With HSE06, we obtain for CaSc2HfO6 [P-6m2] a computed E_gap of 1.09 eV. In the lab, unstrained MnS2 (Pa-3) shows a band gap of 2.0 eV (approximate value quoted from Zhou et al.). With LDA, we obtain for MnS2 [P63mc] (-3.6% biaxial strain in the (0001) plane) a computed E_gap of 0.00 eV. With LMBJ, we obtain for HfZr3O8 [R-3m, rhombohedral] a computed E_gap of 4.72 eV. With HSE06, we obtain for Sn2MgO3 [P2_1/m, monoclinic] a computed E_gap of 1.44 eV. With PBE0, we obtain for Mg2Al2Se5 [P-3m1, trigonal] (+1.5% shear strain between [1-100] and [0001]) a computed E_gap of 2.87 eV. Calculations on TaCoAg [Cmcm, orthorhombic] (+1.6% uniaxial strain along [010]) with PBEsol yield a computed E_gap of 0.00 eV. Calculations on Hf4Zr4CN [C2/m, monoclinic] with HSE12s yield a computed E_gap of 0.00 eV. With PBEsol, we obtain for InBP2 [P3m1, trigonal] (+1.5% biaxial strain in the (0001) plane, other dimensions held) a computed E_gap of 0.00 eV. With HSE06+D3(BJ), we obtain for C4H9NO4Se [Pc, monoclinic] (-0.8% biaxial strain in the (001) plane) a computed E_gap of 5.17 eV. Calculations on TaMo6 [Fmmm, orthorhombic] with MS-PBEl yield a computed E_gap of 0.00 eV. Calculations on In2CO [R-3m, rhombohedral] with SCAN yield a computed E_gap of 0.00 eV. Calculations on Pt5CuAl4 [P4/mmm] with PBEsol yield a computed E_gap of 0.00 eV.